First-principles data

* B2 NiAl (space group Pm-3m), at 10 GPa: LDA average volume per atom 10.9 Å3/atom; vs lab value: NiAl (Pm-3m) at ambient pressure: volume 11.96 Å³/atom (diffraction)